According to DFT (PBEsol), NiPt4Co4 (I4/mmm) has a mean atomic volume of 12.7 A^3/atom.
At the DFT (r2SCAN) level, Al5NiCo2Ru2 (Amm2) shows a mean atomic volume of 12.3 A^3/atom.
As measured, In4NiCa (Cmcm) has a volume of 22.13 Å³/atom (diffraction). At the r²SCAN+rVV10 level, In4NiCa (Cmcm) shows a mean atomic volume of 22.0 A^3/atom.
Experimentally, MgCuAs (P4/nmm) has a volume of 16.31 Å³/atom (diffraction). According to DFT (r2SCAN), MgCuAs (P3m1) has a mean atomic volume of 17.7 A^3/atom.
According to WC, AlNi2Mo (P4/mmm) has a mean atomic volume of 12.3 A^3/atom.
At the mBEEF level, NbTaCuSb3 (I212121) shows a mean atomic volume of 19.1 A^3/atom.
At the N12 level, Sn4Pb4S4Te3Se (Cm) (remark: doubtful: the cells may differ in a second way, such as a distortion that only some of them made, so their differences needn't come from the stated change) shows a mean atomic volume of 28.8 A^3/atom.
According to DFT (PBEsol), AgCu3Cs4O4 (Fmm2) has a mean atomic volume of 24.3 A^3/atom.
Measurements on MnNi (P4/mmm) find a volume of 11.89 Å³/atom (diffraction). At the PET-OMat-S (machine-learned potential) level, L10 MnNi shows a mean atomic volume of 12.4 A^3/atom.
According to MACE-MPA-0+D3(BJ) (machine-learned potential), Al2Ga3P4Sb (C2) has a mean atomic volume of 21.7 A^3/atom.
At the SevenNet-0 (machine-learned potential) level, TiSbP3 (Pm) shows a mean atomic volume of 18.4 A^3/atom.
At the DFT (r2SCAN) level, Sr4Ti4O11 (Pmm2) shows a mean atomic volume of 12.6 A^3/atom.
At the r²SCAN+rVV10 level, MnCrV3 (Cmcm) shows a mean atomic volume of 12.0 A^3/atom.
According to DFT (r2SCAN), AlAu (Pnma) has a mean atomic volume of 17.2 A^3/atom.
According to DFT (PBEsol), LuGe (P21/m) has a mean atomic volume of 20.4 A^3/atom.
At the DFT (r2SCAN) level, GaIn4As2Sb3 (Imm2) shows a mean atomic volume of 31.2 A^3/atom.